Relaxed structures from a DFT study of vanadium (V, which isn't a vacancy) on Te's site in TeO2 (P41212)

They can include metastable forms and reference structures, such as a clean host or a free molecule. Learned potentials proposed many of the starting structures, and made any amorphous part.

A periodic cell (O64Te31V, charge -3, atomic moments summing to 1.8 μB), relaxed in r2SCAN:
96
Lattice="0 9.6885 -7.7035 9.6885 0 -7.7035 -9.6885 0 -7.7035" pbc="T T T"
O -1.199 9.001 -20.836
O 1.168 7.914 -19.756
Te -0.129 9.521 -19.382
O -1.754 5.928 -18.719
O -0.732 8.415 -17.965
O 4.162 8.398 -17.868
Te -2.282 7.128 -17.364
Te 2.56 7.127 -17.34
O -3.577 5.53 -16.797
O 1.258 5.483 -16.835
O -1.141 6.631 -15.95
O 3.618 6.601 -15.879
Te -4.691 4.996 -15.383
Te 0.142 4.952 -15.421
O -3.132 8.476 -15.032
O 1.628 3.609 -14.894
O -3.05 3.703 -14.867
O -7.988 8.5 -14.867
O 1.737 8.53 -14.861
O 6.603 8.466 -14.948
O -4.147 6.13 -14.001
O 0.679 6.085 -14.025
O 5.543 6.084 -14.046
O 0.687 1.218 -13.923
Te -2.518 7.485 -13.558
Te 2.142 2.403 -13.496
Te -2.495 2.582 -13.46
Te 7.104 7.319 -13.529
Te -7.423 7.389 -13.511
Te 2.262 7.376 -13.466
O -1.26 9.121 -13.272
O -6.119 9.006 -12.969
O 3.571 8.986 -12.959
O -6.049 4.159 -12.926
O -1.27 4.222 -12.872
O 3.498 4.227 -12.935
O -3.652 3.066 -12.066
O 5.949 3.106 -12.132
O 1.106 7.836 -12.064
O 6.022 7.928 -12.114
O -3.63 8.032 -12.14
O 1.137 2.991 -12.01
Te 4.654 4.7 -11.58
Te -4.979 9.541 -11.572
Te 4.697 9.553 -11.559
Te -4.932 4.72 -11.479
Te -0.052 4.711 -11.501
Te -0.366 9.369 -11.546
O 3.107 1.145 -11.055
O -6.509 1.175 -11.09
O -1.744 1.18 -11.116
O -6.576 5.989 -11.024
O 3.068 6.014 -10.969
O -1.351 6.163 -10.884
O 9.052 3.482 -10.156
O -5.461 3.589 -10.122
O -0.659 3.586 -10.106
O 4.172 3.559 -10.142
O 4.176 8.428 -10.137
Te -2.283 2.289 -9.687
Te -7.239 2.132 -9.615
Te 7.422 2.188 -9.597
Te 2.572 2.26 -9.635
Te 2.526 7.161 -9.582
Te -1.891 7.371 -9.486
O -8.301 0.642 -9.164
O 1.298 0.645 -9.172
O 6.075 0.603 -9.159
O -3.616 0.693 -9.177
O -3.734 5.565 -9.232
O 1.165 5.602 -9.082
O -0.388 8.361 -8.852
O 8.513 1.498 -8.262
O -1.188 1.704 -8.275
O -5.983 1.747 -8.218
O 3.705 1.696 -8.228
O 3.657 6.579 -8.187
O -1.418 6.163 -8.042
Te -4.75 0.164 -7.764
Te -4.724 4.971 -7.801
V -9.49 0.11 -7.731
Te 5.001 0.099 -7.698
Te 0.162 0.159 -7.727
Te 0.126 4.923 -7.655
O -3.11 3.643 -7.254
O 1.936 3.744 -7.214
O 0.725 1.382 -6.443
O -4.145 1.206 -6.314
O 5.591 1.236 -6.322
O 0.662 6.053 -6.237
Te -2.59 2.555 -5.807
Te 2.365 2.594 -5.793
O -1.287 4.157 -5.258
O 1.175 3.126 -4.431
Te -0.134 4.655 -3.846
O -1.894 1.149 -3.415

A periodic cell (O64Te31V, charge -2, atomic moments summing to 0.9 μB), relaxed in r2SCAN:
96
Lattice="0 9.6885 -7.7035 9.6885 0 -7.7035 -9.6885 0 -7.7035" pbc="T T T"
O -1.297 8.993 -20.734
O 1.141 7.936 -19.787
Te -0.161 9.527 -19.339
O -1.745 5.972 -18.724
O -0.706 8.432 -17.9
O 4.156 8.426 -17.85
Te -2.283 7.129 -17.339
Te 2.564 7.135 -17.34
O -3.566 5.529 -16.803
O 1.265 5.491 -16.838
O -1.139 6.62 -15.93
O 3.628 6.612 -15.88
Te -4.691 4.994 -15.392
Te 0.135 4.961 -15.432
O -3.118 8.494 -14.971
O 1.646 3.606 -14.905
O -3.071 3.69 -14.874
O 6.525 8.431 -14.898
O -7.989 8.516 -14.917
O 1.731 8.536 -14.854
O 0.703 1.17 -14.003
O -4.162 6.125 -13.998
O 0.684 6.075 -14.022
O 5.524 6.052 -13.994
Te 2.159 2.443 -13.491
Te -2.517 2.584 -13.454
Te 7.099 7.337 -13.475
Te -7.439 7.416 -13.529
Te 2.262 7.37 -13.469
Te -2.529 7.466 -13.51
O -1.256 9.076 -13.168
O -6.113 9.023 -12.974
O -6.058 4.172 -12.936
O -1.319 4.247 -12.879
O 3.47 4.162 -12.924
O 3.557 8.99 -12.937
O 1.063 2.985 -12.062
O -3.676 3.073 -12.059
O 5.964 3.107 -12.13
O 1.107 7.812 -12.056
O 5.98 7.889 -12.061
O -3.641 8.011 -12.09
Te 4.66 4.678 -11.591
Te 4.706 9.543 -11.556
Te -4.985 9.551 -11.566
Te -4.935 4.732 -11.514
Te -0.098 4.718 -11.511
Te -0.31 9.361 -11.498
O -6.489 1.216 -11.085
O -1.753 1.187 -11.09
O 3.099 1.161 -11.064
O -6.565 6.011 -11.034
O 3.093 6.022 -11.003
O -1.434 6.166 -10.902
O 9.052 3.52 -10.171
O -5.452 3.632 -10.109
O -0.685 3.602 -10.107
O 4.172 3.563 -10.142
O 4.159 8.453 -10.114
Te -2.29 2.292 -9.66
Te -7.162 2.208 -9.623
Te 7.468 2.196 -9.581
Te 2.574 2.269 -9.632
Te 2.552 7.157 -9.608
Te -1.993 7.338 -9.481
O 1.302 0.648 -9.155
O -3.589 0.676 -9.152
O -3.678 5.657 -9.195
O 6.135 0.604 -9.097
O -8.251 0.668 -9.143
O 1.184 5.595 -9.109
O -0.639 8.625 -8.574
O -1.172 1.727 -8.26
O 8.623 1.622 -8.24
O 3.718 1.724 -8.234
O -5.955 1.774 -8.218
O 3.667 6.582 -8.204
O -1.335 6.231 -8.081
V -9.398 0.177 -7.79
Te -4.7 5.004 -7.791
Te 4.999 0.11 -7.684
Te -4.724 0.162 -7.738
Te 0.166 0.169 -7.716
Te 0.164 4.915 -7.673
O -3.09 3.659 -7.26
O 1.931 3.745 -7.223
O 0.722 1.391 -6.42
O -4.136 1.23 -6.304
O 5.578 1.236 -6.29
O 0.685 6.062 -6.262
Te -2.568 2.57 -5.81
Te 2.351 2.59 -5.793
O -1.281 4.181 -5.269
O 1.181 3.141 -4.425
Te -0.127 4.682 -3.861
O -1.838 1.12 -3.369

A periodic cell (O64Te31V, atomic moments summing to 0.9 μB), relaxed in r2SCAN:
96
Lattice="0 9.6885 -7.7035 9.6885 0 -7.7035 -9.6885 0 -7.7035" pbc="T T T"
O -1.306 9.056 -20.713
O 1.067 7.912 -19.759
Te 4.626 9.54 -19.312
Te -0.188 9.556 -19.282
O -1.738 5.951 -18.713
O -0.725 8.44 -17.858
O 4.116 8.413 -17.889
Te -2.284 7.105 -17.331
Te 2.547 7.112 -17.348
O -3.599 5.511 -16.816
O 1.257 5.505 -16.819
O -1.16 6.584 -15.91
O 3.683 6.591 -15.937
Te -4.717 4.97 -15.408
Te 0.146 4.985 -15.394
O -3.088 3.658 -14.913
O 1.762 3.714 -14.881
O -8.352 8.534 -14.878
O -3.105 8.526 -14.905
O 1.743 8.527 -14.895
O 6.559 8.507 -14.918
O 0.738 1.336 -13.966
O -4.176 6.086 -13.998
O 0.669 6.119 -13.985
O 5.53 6.114 -13.995
Te -2.568 2.553 -13.478
Te 2.312 2.608 -13.452
Te -7.578 7.436 -13.538
Te -2.584 7.403 -13.484
Te 2.286 7.4 -13.488
Te 7.131 7.418 -13.49
O -6.121 4.167 -12.977
O -1.262 4.154 -12.962
O 3.601 4.219 -12.965
O -6.225 9.04 -13.014
O -1.25 8.964 -12.956
O 3.58 9.01 -12.975
O -3.699 3.1 -12.084
O -3.74 7.949 -12.103
O 1.179 7.921 -12.052
O 6.003 7.925 -12.067
O 5.984 3.068 -12.046
O 1.194 3.152 -12.033
Te -4.991 4.726 -11.577
Te 4.714 9.54 -11.562
Te -0.148 4.714 -11.55
Te 4.726 4.697 -11.535
Te -0.132 9.5 -11.534
O -6.534 1.196 -11.079
O -1.765 1.181 -11.06
O -6.619 5.986 -11.067
O 3.06 1.165 -11.049
O -1.761 6.005 -11.045
O 3.102 5.991 -11.028
O 9.04 3.466 -10.098
O -5.469 3.603 -10.145
O -0.679 3.582 -10.135
O 4.168 3.569 -10.134
O -0.632 8.385 -10.101
O 4.154 8.428 -10.148
Te -7.079 2.312 -9.659
Te 7.438 2.112 -9.574
Te -2.287 2.286 -9.623
Te 2.551 2.28 -9.619
Te -2.269 7.131 -9.62
Te 2.554 7.12 -9.633
O 6.055 0.616 -9.153
O -8.347 0.735 -9.144
O -3.566 0.668 -9.127
O 1.26 0.672 -9.117
O -3.572 5.528 -9.115
O 1.247 5.525 -9.102
O 8.539 1.339 -8.235
O -1.158 1.743 -8.217
O 3.68 1.731 -8.213
O -5.97 1.764 -8.231
O -1.179 6.558 -8.194
O 3.661 6.6 -8.199
Te -4.702 0.145 -7.719
Te 0.137 0.136 -7.704
Te 4.961 0.11 -7.697
V -9.283 0.404 -7.704
Te -4.696 4.992 -7.704
Te 0.111 4.959 -7.712
O -3.098 3.68 -7.175
O 1.731 3.676 -7.195
O 5.527 1.244 -6.306
O -4.182 1.254 -6.292
O 0.673 1.257 -6.29
O 0.618 6.051 -6.254
Te -2.577 2.545 -5.763
Te 2.281 2.549 -5.789
O -1.278 4.116 -5.222
O 1.163 3.058 -4.36
Te -0.148 4.626 -3.801
O -1.774 1.07 -3.354

A periodic cell (O64Te31V, charge -1, atomic moments summing to 1.8 μB), relaxed in r2SCAN:
96
Lattice="0 9.6885 -7.7035 9.6885 0 -7.7035 -9.6885 0 -7.7035" pbc="T T T"
O -1.323 9.057 -20.727
O 1.061 7.921 -19.784
Te 4.628 9.544 -19.309
Te -0.171 9.556 -19.322
O -1.731 5.983 -18.72
O 4.106 8.426 -17.882
O -0.73 8.463 -17.882
Te -2.276 7.134 -17.329
Te 2.544 7.114 -17.342
O -3.571 5.522 -16.808
O 1.261 5.502 -16.805
O -1.142 6.629 -15.919
O 3.684 6.6 -15.933
Te -4.707 4.993 -15.416
Te 0.139 4.972 -15.391
O -3.096 3.671 -14.905
O 1.673 3.658 -14.903
O -8.292 8.432 -14.944
O -3.081 8.542 -14.878
O 1.718 8.516 -14.872
O 6.561 8.503 -14.922
O 0.717 1.25 -13.952
O -4.18 6.104 -14.001
O 0.677 6.094 -13.971
O 5.525 6.114 -13.997
Te -7.553 7.427 -13.551
Te 2.144 2.45 -13.505
Te -2.561 2.561 -13.479
Te -2.581 7.408 -13.461
Te 2.267 7.402 -13.454
Te 7.123 7.416 -13.485
O -6.136 4.162 -12.96
O 3.566 4.223 -12.975
O 3.566 9.026 -12.974
O -6.215 9.055 -13.015
O -1.295 4.19 -12.941
O -1.27 8.949 -12.871
O -3.709 3.097 -12.09
O 5.972 3.069 -12.06
O -3.761 7.941 -12.093
O 5.984 7.926 -12.073
O 1.117 3.092 -12.034
O 1.16 7.927 -12.018
Te -4.991 4.723 -11.563
Te -0.123 4.694 -11.555
Te 4.682 4.701 -11.581
Te 4.708 9.564 -11.573
Te 9.532 4.656 -11.514
Te -0.132 9.556 -11.491
O -1.754 1.206 -11.078
O 3.053 1.161 -11.054
O -6.494 1.266 -11.133
O -6.62 5.997 -11.059
O 3.09 6.028 -11.025
O -1.67 6.103 -11.01
O 9.027 3.514 -10.097
O -5.449 3.641 -10.114
O -0.703 3.621 -10.117
O 4.138 3.582 -10.141
O 4.123 8.486 -10.143
O -0.599 8.532 -9.958
Te -7.13 2.263 -9.652
Te 7.421 2.183 -9.579
Te -2.29 2.289 -9.635
Te 2.56 2.295 -9.634
Te 2.54 7.145 -9.621
Te -2.247 7.166 -9.574
O -8.319 0.724 -9.271
O 6.06 0.629 -9.157
O -3.555 0.661 -9.126
O 1.271 0.663 -9.108
O 1.254 5.527 -9.087
O -3.548 5.567 -9.097
O 8.515 1.5 -8.222
O -5.975 1.733 -8.243
O 3.688 1.746 -8.224
O -1.155 1.75 -8.232
O -1.155 6.59 -8.151
O 3.681 6.618 -8.213
V -9.384 0.26 -7.859
Te -4.704 0.146 -7.723
Te 0.136 0.141 -7.708
Te 4.963 0.123 -7.711
Te -4.697 4.994 -7.709
Te 0.121 4.954 -7.698
O -3.099 3.686 -7.184
O 1.73 3.669 -7.202
O 5.532 1.246 -6.312
O -4.184 1.262 -6.302
O 0.66 1.26 -6.291
O 0.637 6.01 -6.219
Te -2.587 2.552 -5.766
Te 2.281 2.554 -5.778
O -1.294 4.136 -5.22
O 1.141 3.064 -4.368
O -1.764 1.127 -3.355

A periodic cell (O32Te15V, charge -1, atomic moments summing to 1.6 μB), relaxed in r2SCAN with forces of up to 0.32 eV/Å left:
48
Lattice="-9.6885 0 0 0 -9.6885 0 -4.8443 -4.8443 7.7035" pbc="T T T"
Te -9.512 -4.756 0.023
O -7.909 -6.106 0.408
O -3.067 -6.025 0.416
O -8.011 -1.129 0.412
O -3.137 -1.242 0.485
O -8.96 -8.483 1.288
O -4.089 -8.437 1.378
O -8.858 -3.667 1.423
O -4.128 -3.609 1.38
Te -7.49 -7.241 1.86
Te -2.525 -7.115 1.856
Te -7.448 -2.168 1.854
Te -2.588 -2.276 1.978
O -6.117 -5.475 2.294
O -10.947 -5.457 2.406
O -11.085 -10.287 2.458
O -6.269 -10.116 2.567
O -8.661 -11.417 3.229
O -3.668 -6.58 3.245
O -3.827 -11.453 3.298
O -8.583 -6.616 3.266
Te -9.848 -9.779 3.79
Te -9.789 -4.98 3.812
Te -5.054 -5.034 3.778
Te -4.985 -9.724 3.885
O -6.593 -3.665 4.304
O -11.324 -3.565 4.286
O -11.456 -8.486 4.373
O -6.209 -8.15 4.609
O -10.379 -6.052 5.248
O -5.543 -10.852 5.288
O -10.272 -10.838 5.269
Te -11.96 -12.252 5.748
Te -7.059 -12.278 5.784
Te -11.99 -7.358 5.776
Te -6.999 -7.242 6.09
O -8.414 -8.823 6.248
O -13.152 -4.073 6.157
O -13.32 -8.927 6.3
O -8.385 -4.195 6.275
O -5.499 -5.829 6.599
O -5.914 -12.846 7.139
O -10.797 -12.793 7.162
O -10.871 -7.92 7.187
V -14.261 -14.306 7.492
O -6.15 -8.187 7.48
Te -9.515 -9.504 7.63
Te -9.54 -14.373 7.672

A periodic cell (O32Te15V, charge -2, atomic moments summing to 0.9 μB), relaxed in r2SCAN with forces of up to 0.27 eV/Å left:
48
Lattice="-9.6885 0 0 0 -9.6885 0 -4.8443 -4.8443 7.7035" pbc="T T T"
Te -9.465 -4.755 0.03
Te -4.638 -4.657 0.013
O -0.537 -0.88 0.01
Te -4.706 -9.502 0.051
O -3.012 -6.008 0.438
O -7.9 -6.092 0.551
O -3.186 -1.112 0.577
O -4.122 -8.345 1.433
O -8.967 -3.616 1.426
O -3.978 -3.615 1.418
O -8.705 -8.523 1.543
Te -7.39 -2.146 1.795
Te -2.467 -7.119 1.865
Te -2.436 -2.182 1.923
Te -7.309 -7.185 1.979
O -6 -10.241 2.372
O -10.77 -5.545 2.394
O -5.996 -5.461 2.399
O -11.03 -10.302 2.643
O -3.664 -11.465 3.312
O -3.507 -6.483 3.274
O -8.482 -11.411 3.392
O -8.375 -6.564 3.431
Te -4.908 -9.844 3.844
Te -9.716 -4.965 3.844
Te -4.915 -4.997 3.844
Te -9.687 -9.866 3.899
O -11.318 -3.605 4.276
O -6.624 -8.655 4.378
O -11.388 -8.449 4.435
O -6.545 -3.93 4.599
O -5.34 -6.404 5.029
O -5.438 -11.049 5.187
O -10.213 -10.923 5.348
O -10.321 -6.023 5.28
Te -11.967 -12.282 5.75
Te -7.086 -12.276 5.788
Te -11.921 -7.377 5.832
Te -6.989 -7.407 5.752
O -13.162 -4.09 6.197
O -13.168 -8.996 6.347
O -8.463 -8.906 6.258
O -8.408 -4.093 6.372
O -6.012 -8.21 7.13
O -10.844 -12.791 7.199
O -5.978 -12.693 7.268
O -10.802 -7.868 7.279
V -14.306 -13.985 7.681

A periodic cell (O32Te15V, atomic moments summing to 0.7 μB), relaxed in r2SCAN with forces of up to 0.23 eV/Å left:
48
Lattice="-9.6885 0 0 0 -9.6885 0 -4.8443 -4.8443 7.7035" pbc="T T T"
V -9.122 -9.431 0.069
O -3.051 -6.037 0.431
O -7.959 -5.98 0.502
O -8.083 -1.182 0.512
O -3.34 -1.241 0.548
O -4.159 -8.409 1.389
O -8.989 -8.323 1.399
O -9.019 -3.58 1.416
O -4.129 -3.684 1.47
Te -2.545 -7.134 1.876
Te -7.386 -7.045 1.949
Te -7.463 -2.287 1.947
Te -2.617 -2.25 1.959
O -6.208 -10.318 2.413
O -10.966 -5.516 2.447
O -6.09 -5.446 2.353
O -11.135 -10.334 2.592
O -3.828 -11.485 3.336
O -8.626 -11.432 3.301
O -3.685 -6.582 3.255
O -8.485 -6.493 3.38
Te -9.857 -9.797 3.845
Te -5.057 -9.812 3.821
Te -4.961 -4.979 3.79
Te -9.858 -4.944 3.856
O -6.627 -3.677 4.265
O -11.469 -3.596 4.341
O -11.429 -8.476 4.393
O -6.652 -8.529 4.359
O -5.476 -6.198 5.104
O -10.291 -10.888 5.316
O -5.589 -10.913 5.254
O -10.392 -6.05 5.28
Te -7.031 -12.363 5.826
Te -11.96 -12.13 5.751
Te -11.987 -7.385 5.808
Te -7.075 -7.338 5.769
O -13.377 -13.586 6.29
O -13.258 -8.994 6.277
O -8.438 -8.908 6.294
O -8.456 -4.164 6.27
O -10.907 -12.764 7.178
O -10.88 -7.92 7.241
O -5.968 -7.948 7.165
O -5.853 -4.878 7.539
Te -9.587 -14.376 7.693
Te -14.406 -9.517 7.681
Te -9.529 -9.535 7.681

A periodic cell (O32Te15V, charge +1), relaxed in HSE06 with forces of up to 0.17 eV/Å left:
48
Lattice="-9.6885 0 0 0 -9.6885 0 -4.8443 -4.8443 7.7035" pbc="T T T"
Te -4.701 -9.54 0.007
V -9.298 -9.299 0
Te -4.658 -4.658 0
O -3.089 -6.021 0.491
O -7.873 -5.926 0.529
O -8.539 -1.177 0.543
O -3.173 -1.176 0.478
O -8.919 -8.352 1.259
O -4.128 -8.434 1.399
O -4.097 -3.59 1.427
O -9.065 -3.629 1.469
Te -2.576 -7.112 1.924
Te -7.625 -2.219 1.869
Te -2.58 -2.242 1.905
Te -7.269 -6.96 1.961
O -6.214 -10.374 2.436
O -10.967 -10.279 2.397
O -6.031 -5.469 2.442
O -10.975 -5.534 2.463
O -3.696 -11.428 3.314
O -3.703 -6.601 3.328
O -8.476 -6.546 3.321
O -8.616 -11.431 3.368
Te -9.858 -9.768 3.797
Te -5.064 -9.908 3.851
Te -9.844 -4.999 3.852
Te -4.924 -5.012 3.907
O -6.587 -3.769 4.335
O -11.446 -8.545 4.375
O -6.582 -8.537 4.39
O -11.39 -3.629 4.384
O -10.379 -6.129 5.242
O -5.531 -11.056 5.269
O -10.314 -10.873 5.262
O -5.435 -6.119 5.309
Te -11.804 -12.111 5.745
Te -7.063 -12.467 5.834
Te -11.955 -7.421 5.78
Te -7.087 -7.423 5.8
O -8.471 -4.222 6.236
O -13.277 -8.973 6.305
O -8.433 -8.941 6.278
O -13.191 -4.075 6.447
O -6.018 -13.377 7.159
O -10.767 -12.716 7.175
O -6.02 -8.017 7.226
O -10.865 -7.933 7.213
Te -14.385 -9.545 7.696

A periodic cell (O32Te15V, net moment 1 μB), relaxed in HSE06 with forces of up to 0.14 eV/Å left:
48
Lattice="-9.6885 0 0 0 -9.6885 0 -4.8443 -4.8443 7.7035" pbc="T T T"
Te -4.692 -9.542 0.005
V -9.248 -9.246 0
Te -4.672 -4.672 0
O -7.942 -5.972 0.532
O -3.091 -6.034 0.492
O -3.147 -1.171 0.49
O -8.35 -1.128 0.529
O -4.134 -8.437 1.404
O -8.932 -8.349 1.433
O -9.046 -3.603 1.441
O -4.112 -3.594 1.414
Te -2.575 -7.124 1.926
Te -7.579 -2.205 1.867
Te -2.568 -2.243 1.915
Te -7.373 -7.063 1.95
O -6.186 -10.356 2.434
O -10.989 -10.324 2.434
O -10.941 -5.55 2.45
O -6.063 -5.487 2.434
O -3.718 -11.437 3.304
O -3.686 -6.599 3.328
O -8.594 -11.431 3.357
O -8.47 -6.543 3.376
Te -9.852 -9.814 3.829
Te -5.046 -9.889 3.853
Te -9.835 -4.99 3.852
Te -4.97 -5.005 3.875
O -6.588 -3.747 4.346
O -11.386 -3.624 4.328
O -6.592 -8.56 4.4
O -11.443 -8.527 4.376
O -5.513 -11.029 5.27
O -10.332 -10.906 5.271
O -10.394 -6.094 5.256
O -5.48 -6.141 5.271
Te -7.05 -12.422 5.835
Te -11.905 -12.218 5.755
Te -11.969 -7.417 5.778
Te -7.086 -7.411 5.789
O -13.28 -8.979 6.301
O -8.436 -8.955 6.291
O -8.445 -4.203 6.263
O -13.188 -4.089 6.275
O -5.97 -13.192 7.173
O -10.812 -12.783 7.173
O -6.013 -7.99 7.213
O -10.878 -7.935 7.211
Te -14.387 -9.537 7.698

A periodic cell (O32Te15V, charge -1, net moment 2 μB), relaxed in HSE06 with forces of up to 0.23 eV/Å left:
48
Lattice="-9.6885 0 0 0 -9.6885 0 -4.8443 -4.8443 7.7035" pbc="T T T"
Te -9.529 -4.722 0.006
Te -4.673 -4.673 0.003
O -8.013 -6.032 0.519
O -3.108 -6.023 0.52
O -8.26 -1.213 0.487
O -3.119 -1.155 0.494
O -4.141 -8.435 1.404
O -4.118 -3.571 1.403
O -8.945 -8.418 1.508
O -9.008 -3.649 1.456
Te -7.53 -7.206 1.927
Te -2.57 -7.132 1.937
Te -7.542 -2.231 1.86
Te -2.556 -2.234 1.92
O -10.982 -10.332 2.432
O -6.177 -10.331 2.446
O -10.925 -5.552 2.436
O -6.069 -5.494 2.463
O -8.595 -11.442 3.329
O -3.716 -11.424 3.3
O -3.669 -6.597 3.345
O -8.506 -6.573 3.41
Te -5.031 -9.864 3.849
Te -9.822 -9.826 3.823
Te -9.823 -5.005 3.846
Te -4.988 -4.972 3.861
O -11.354 -3.595 4.277
O -11.431 -8.509 4.377
O -6.559 -8.524 4.414
O -6.592 -3.709 4.367
O -5.509 -10.99 5.267
O -10.321 -10.897 5.262
O -10.416 -6.057 5.276
O -5.479 -6.072 5.327
Te -11.954 -12.282 5.747
Te -7.071 -12.355 5.843
Te -11.979 -7.414 5.782
Te -7.062 -7.378 5.806
O -13.17 -4.096 6.169
O -13.269 -8.996 6.312
O -8.409 -8.946 6.319
O -8.436 -4.187 6.276
O -5.991 -13.009 7.206
O -10.821 -12.816 7.161
O -10.871 -7.936 7.202
O -5.986 -7.948 7.225
V -14.167 -14.208 7.598
Te -9.543 -14.378 7.702

A periodic cell (O32Te15V, charge -2, net moment 1 μB), relaxed in HSE06 with forces of up to 0.18 eV/Å left:
48
Lattice="-9.6885 0 0 0 -9.6885 0 -4.8443 -4.8443 7.7035" pbc="T T T"
Te -9.52 -4.719 0.004
O -7.925 -6.089 0.402
O -3.099 -6 0.467
O -3.144 -1.154 0.501
O -7.975 -1.097 0.477
O -8.966 -8.444 1.301
O -4.12 -3.521 1.308
O -4.134 -8.422 1.366
O -8.899 -3.627 1.398
Te -7.435 -7.138 1.879
Te -2.585 -7.115 1.879
Te -2.606 -2.268 1.921
Te -7.429 -2.17 1.873
O -6.16 -5.496 2.241
O -11.021 -10.307 2.442
O -10.97 -5.498 2.442
O -6.187 -10.212 2.539
O -3.755 -11.457 3.295
O -8.596 -11.397 3.264
O -3.717 -6.676 3.289
O -8.544 -6.561 3.277
Te -9.836 -9.794 3.798
Te -9.828 -4.971 3.821
Te -4.965 -9.779 3.893
Te -5.196 -5.163 3.858
O -6.667 -3.68 4.33
O -11.336 -3.603 4.301
O -11.433 -8.474 4.381
O -6.24 -8.295 4.534
O -10.303 -10.858 5.236
O -5.515 -10.922 5.272
O -10.389 -6.05 5.251
Te -11.978 -12.299 5.759
Te -7.063 -12.296 5.803
Te -11.986 -7.346 5.755
Te -6.786 -7.114 5.939
O -8.476 -8.761 6.187
O -13.129 -4.095 6.216
O -13.342 -8.905 6.276
O -8.413 -4.185 6.277
O -5.437 -5.849 6.817
O -5.937 -12.882 7.141
O -10.783 -12.784 7.141
O -10.928 -7.903 7.192
O -6.148 -8.23 7.327
V -14.214 -14.271 7.591
Te -9.494 -9.435 7.569
Te -9.547 -14.374 7.675

A periodic cell (O32Te15V, charge -3, net moment 2 μB), relaxed in HSE06 with forces of up to 0.12 eV/Å left:
48
Lattice="-9.6885 0 0 0 -9.6885 0 -4.8443 -4.8443 7.7035" pbc="T T T"
V -9.461 -9.462 0.01
Te -9.542 -4.704 0.025
O -7.931 -6.058 0.376
O -3.111 -6.015 0.481
O -3.063 -1.115 0.458
O -7.982 -1.08 0.567
O -4.091 -3.479 1.248
O -4.133 -8.437 1.368
O -8.932 -8.318 1.424
O -8.917 -3.608 1.421
Te -7.465 -7.125 1.863
Te -2.584 -7.116 1.896
Te -2.578 -2.268 1.861
Te -7.414 -2.178 1.917
O -6.138 -5.338 2.151
O -10.896 -10.283 2.343
O -10.964 -5.513 2.448
O -6.152 -10.222 2.571
O -3.698 -11.433 3.245
O -8.546 -11.392 3.333
O -3.729 -6.67 3.285
O -8.487 -6.463 3.301
Te -9.808 -9.781 3.807
Te -5.25 -5.143 3.812
Te -9.835 -4.956 3.837
Te -4.93 -9.783 3.922
O -11.384 -3.655 4.318
O -6.704 -3.654 4.339
O -11.462 -8.465 4.373
O -6.182 -8.326 4.567
O -10.35 -10.867 5.183
O -5.471 -10.969 5.282
O -10.383 -6.059 5.256
Te -12.063 -12.372 5.782
Te -7.081 -12.286 5.823
Te -12.005 -7.338 5.754
Te -6.695 -7.07 5.929
O -8.536 -8.864 6.149
O -8.465 -4.154 6.25
O -13.182 -4.104 6.24
O -13.377 -8.879 6.291
O -5.237 -6.057 6.578
O -6.032 -12.969 7.176
O -10.809 -12.821 7.156
O -10.955 -7.906 7.195
O -6.217 -8.271 7.357
Te -9.528 -9.453 7.562
Te -9.56 -14.366 7.671

A periodic cell (O32Te15V, charge -1), relaxed in HSE06 with forces of up to 0.35 eV/Å left:
48
Lattice="-9.6885 0 0 0 -9.6885 0 -4.8443 -4.8443 7.7035" pbc="T T T"
V -9.015 -9.487 0.091
O -3.081 -5.988 0.446
O -7.989 -6.045 0.482
O -7.914 -1.178 0.483
O -3.314 -1.22 0.544
O -8.957 -3.608 1.342
O -8.929 -8.405 1.435
O -4.144 -8.391 1.354
O -4.134 -3.646 1.448
Te -2.585 -7.099 1.887
Te -7.399 -7.045 1.956
Te -7.467 -2.295 1.966
Te -2.627 -2.212 1.966
O -6.142 -5.407 2.347
O -10.949 -5.501 2.448
O -6.26 -10.359 2.523
O -11.232 -10.278 2.627
O -8.79 -11.447 3.142
O -3.702 -6.553 3.243
O -3.846 -11.484 3.324
O -8.503 -6.498 3.367
Te -9.896 -9.829 3.843
Te -5.086 -4.884 3.816
Te -5.06 -9.808 3.853
Te -9.875 -4.926 3.86
O -6.609 -3.62 4.242
O -11.453 -3.592 4.335
O -6.643 -8.538 4.386
O -11.381 -8.421 4.396
O -5.559 -6.165 5.073
O -10.391 -10.88 5.302
O -5.452 -10.874 5.327
O -10.415 -6.008 5.286
Te -11.99 -12.184 5.764
Te -11.975 -7.373 5.807
Te -7.081 -7.351 5.772
Te -7.041 -12.264 5.864
O -13.238 -8.987 6.258
O -8.458 -8.88 6.302
O -8.467 -4.186 6.259
O -13.347 -3.989 6.279
O -5.969 -7.989 7.137
O -10.908 -12.774 7.169
O -10.878 -7.923 7.226
Te -14.387 -9.532 7.638
Te -9.568 -14.359 7.667
Te -9.52 -9.522 7.687
O -5.631 -5.167 7.663

A periodic cell (O32Te15V, charge +1), relaxed in DD-RSH-CAM:
48
Lattice="-9.6885 0 0 0 -9.6885 0 -4.8443 -4.8443 7.7035" pbc="T T T"
Te -4.675 -9.511 0.012
V -9.268 -9.268 0
Te -4.64 -4.64 0
O -3.102 -5.973 0.533
O -3.193 -1.146 0.512
O -7.866 -5.878 0.562
O -8.584 -1.14 0.583
O -8.921 -8.303 1.233
O -4.107 -8.398 1.37
O -9.07 -3.601 1.442
O -4.105 -3.559 1.398
Te -2.593 -7.077 1.924
Te -7.67 -2.193 1.863
Te -2.621 -2.226 1.906
Te -7.285 -6.925 1.965
O -11.019 -10.299 2.438
O -6.249 -10.395 2.462
O -10.992 -5.537 2.493
O -6.047 -5.48 2.473
O -8.655 -11.423 3.336
O -3.739 -11.428 3.288
O -3.717 -6.584 3.307
O -8.493 -6.522 3.297
Te -9.887 -9.785 3.787
Te -5.101 -9.945 3.851
Te -9.857 -5.012 3.852
Te -4.942 -5.042 3.917
O -11.428 -8.559 4.398
O -6.583 -8.58 4.416
O -6.579 -3.809 4.366
O -11.366 -3.647 4.408
O -5.552 -11.092 5.242
O -10.325 -10.889 5.232
O -10.383 -6.147 5.212
O -5.455 -6.172 5.267
Te -11.768 -12.129 5.741
Te -7.038 -12.512 5.84
Te -7.07 -7.465 5.799
Te -11.922 -7.437 5.781
O -13.241 -8.952 6.335
O -8.402 -8.949 6.306
O -8.443 -4.227 6.262
O -13.144 -4.076 6.473
O -5.982 -13.424 7.12
O -10.72 -12.709 7.142
O -5.989 -8.037 7.193
O -10.817 -7.947 7.171
Te -14.356 -9.519 7.691
